At the PET-MAD-S 1.6 (machine-learned potential) level, Ti₅ZnAl₄ in P4/mmm shows an incompressibility of 112 GPa.
According to HSE, Ni2PtAg3Bi6 in R-3 (+1% biaxial strain in the (0001) plane) has a cell volume per atom of 23.4 Å^3/atom.
At the r²SCAN level, BaCF in C2/m shows a cell volume per atom of 21.5 Å^3/atom.
According to DFT-LDA, Cd₃SnTe₄ in I4̄2m has a heat of formation of -0.21 eV atom⁻¹.
According to HSE12, Ti₄Ta₄CrMo in P1̄ (-3.6% biaxial strain in the (001) plane) has a cell volume per atom of 16.1 Å^3/atom.
According to MACE-MPA-0 (machine-learned potential), Ba3Pd3Zn3CdSi2 in Cm (remark: without LO-TO splitting) has a top zone-centre optical mode of 261 cm-1.
At the PET-OMAD-S (machine-learned potential) level, cubic boron phosphide shows a heat of formation of -0.44 eV atom⁻¹. Measurements on it find a formation enthalpy of -27.6 kcal/mol (cubic, 298 K).
According to r²SCAN, WMoSiGe₃ in Cm (+0.5% uniaxial strain along [100]) has a softest optical mode frequency at q = 0 (negative if unstable) of 123.4 cm-1.
According to GGA-PBEsol, Ba₂SrCaCu in P4/mmm has a basal-plane ρλ of 35.28 10⁻¹⁶ Ω m², a ρ_0λ along c of 27.93 10⁻¹⁶ Ω m², a ν_VRH of 0.268, a polycrystalline longitudinal elastic wave velocity v_l of 2.880 km/s, a polycrystalline transverse sound velocity of 1.622 km/s and a Debye temperature from elastic constants of 151.0 K.
According to HSE, wurtzite indium bismuthide (remark: doubtful: it includes the strain energy of another functional's geometry) has a heat of formation of -0.06 eV atom⁻¹.
According to r²SCAN, Sr₂FeO₂F₂ in I4/mmm has a net magnetic moment μ of 0.54 μB/atom.
According to HSE12, Cs2KCuF6 in Fm-3m (-1.6% biaxial strain in the (111) plane) has a cell volume per atom of 17.9 Å^3/atom.
According to r²SCAN, Mg₄ZnO₅ in Immm (at 2 GPa) has a cell volume per atom of 9.2 Å^3/atom.
At the r²SCAN level, chalcopyrite-type BeSiP₂ shows an ε_s of 9.8.
At the r2SCAN+D3(BJ) level, K₂Pd₃Se₄ in Fmmm shows a softest optical mode frequency at q = 0 (negative if unstable) of 73.73 cm-1.
At the MACE-MPA-0+D3(BJ) (machine-learned potential) level, CuAlCOCl₄ in P1̄ (remark: doubtful) shows a cell volume per atom of 24.6 Å^3/atom. In the lab, CuAlCOCl4 (P-1) shows a volume of 24.41 Å³/atom (298 K, diffraction).
According to r²SCAN, AlRh in I41/amd (on the lattice of AlCu) (remark: doubtful) has a ρ_0λ along c of 7.113 10⁻¹⁶ Ω m².
At the r²SCAN level, Ti₄NbCu₃ in P4/mmm (remark: doubtful) shows a softest optical mode frequency at q = 0 (negative if unstable) of 81.59 cm-1.
According to HSE, MoGa₂Al in I4/mmm has an electronic density of states near the Fermi level (within about 0.2 eV) of 0.552 states/eV per atom, a mean magnitude of the group velocity on the Fermi surface of 4.463 10⁵ m/s, a C11 of 172.4 GPa, a C12 of 202.8 GPa, a C13 of 85.53 GPa and a C33 of 270.6 GPa.
At the r²SCAN level, InGa₂P₃ in Cmc2₁ (-1.2% biaxial strain in the (100) plane) shows a largest P–ligand distance in the first coordination shell of 2.536 angstrom and an out-of-plane strain ε_⊥ for the (100) orientation of 0.757 %.
According to DFT-LDA, Al₃Sn in Pm3̄m (remark: doubtful) has a mean magnitude of the group velocity on the Fermi surface of 10.78 10⁵ m/s.
At the SCAN level, BaPbCu₄O₆ in C2/m (remark: doubtful: it includes the strain energy of another functional's geometry) shows an E_mix (ref. BaCu₂O₃ and PbCu₂O₃, both Cmmm) of 0.430 meV/atom.
At the DFT-LDA level, GeSbTe3 in P21/m shows a softest optical mode frequency at q = 0 (negative if unstable) of 42.11 cm-1.
At the PBEsol+U level, Mg₂HgZnS₄ in I4̄2m shows a hole effective mass (harmonic mean over directions) of 0.458 m_e.